DFT results

linear response in r²SCAN gives AcAgSn [P63/mmc, no. 194] an electron-phonon coupling λ in r2SCAN of 0.11.

r²SCAN+rVV10 gives K2PdBr6 [I4/m, no. 87] a volume of 29.1 Å³ per atom.

r2SCAN gives LiCa2Zn2P3 [P63/mmc, no. 194] a mean electron effective mass of 0.22 electron masses.

r2SCAN gives Sr3Au2Te2 [R-3m, no. 166] a Fermi velocity of 6.63 10⁵ m/s.

r²SCAN+rVV10 predicts that Cs3Mn2GeCl9 [Amm2] (remark: or more) has a hole mass in the heaviest direction of 50 mₑ.

r2SCAN predicts that AlBO3 [Imm2] has a density of 2.25 g/cm³ and an energy above competing phases of 167 meV/atom.

r²SCAN with independent particles and HSE06's gap, where absorption reaches 1 per μm predicts that CaTa2O6 [P-31m, no. 162] (gap: HSE06, wavelength: 589, thickness: 500) (remark: by direct transitions alone, 0.05 eV above the indirect gap) has a photon energy at which absorption reaches 1 per μm of 5.91 eV.

r²SCAN, of the electrons alone, at long wavelengths predicts that CaInF3 [R3m] has a refractive index of 1.753 and a birefringence of 0.019.

r²SCAN+rVV10 gives LiTe2 [I4/mmm] a net magnetic moment of 0.00 μB per atom.

PBEsol gives CsPd2P2 [I4/mmm, no. 139] (wavelength: 633, thickness: 10) a least plasma energy over polarisations of 1.08 eV, a width of the clear window above the lowest plasmon of 0.00 eV, a reflectance at 633 nm of 26 %, a plasmonic quality −ε1/ε2 at 633 nm of 0.00, a lightness L* of 68 and a redness a* of -16.

HSE06 gives AcZnAsO [P4/nmm, no. 129] a calculated band gap of 1.10 eV.

HSE06 predicts that defect chalcopyrite ZnAl2Se4 has a calculated least direct gap of 3.30 eV. Experimentally, it has a band gap of 3.5 eV (single crystal, 298 K).

HSE06 predicts that RbK2Au3P2 [R-3m, no. 166] has a calculated band gap of 1.74 eV.

r2SCAN gives Sn4P3 [R-3m, no. 166] a net magnetic moment of 0.00 μB per atom.

r²SCAN+rVV10 gives Cs2Pb2ClF5 [Imm2, no. 44] a density of 5.63 g/cm³, an energy above competing phases of 49 meV/atom and a cohesive energy of 3.92 eV/atom.

r2SCAN predicts that Li3Sc3AlGe2 [P-62m, no. 189] has a net magnetic moment of 0.00 μB per atom.

r2SCAN gives chalcopyrite AgInS2 a volume of 24.6 Å³ per atom. Experiment gives it a volume of 24.16 Å³/atom (diffraction).

r2SCAN gives ReTc2C [P-6m2, no. 187] a net magnetic moment of 0.00 μB per atom.

r2SCAN gives Mg3In2N4 [C2, no. 5] a density of 4.70 g/cm³, an energy above competing phases of 172 meV/atom and a cohesive energy of 3.62 eV/atom.

r2SCAN predicts that Na2MgF4 [Cmmm, no. 65] has a volume of 13.4 Å³ per atom.

r²SCAN+rVV10 gives InGe2Se2Br3 [R3m, no. 160] a density-of-states mass of the electrons of 4.31 mₑ, an electron mass in the lightest direction of 1.23 mₑ, an electron mass in the heaviest direction of 8.62 mₑ, an electrons' distance to the next band at their edge of 2.14 eV, a density-of-states mass of the holes of 5.43 mₑ and a hole mass in the lightest direction of 0.86 mₑ.

r2SCAN predicts that TiPd3 [I4/mmm, no. 139] has a resistivity at 300 K of 11.3 μΩ cm.

r2SCAN gives CaCu2Au3 [P6/mmm] a volume of 18.5 Å³ per atom.

PBEsol predicts that ScRu2Zn [Fm-3m, no. 225] has a volume of 14.4 Å³ per atom.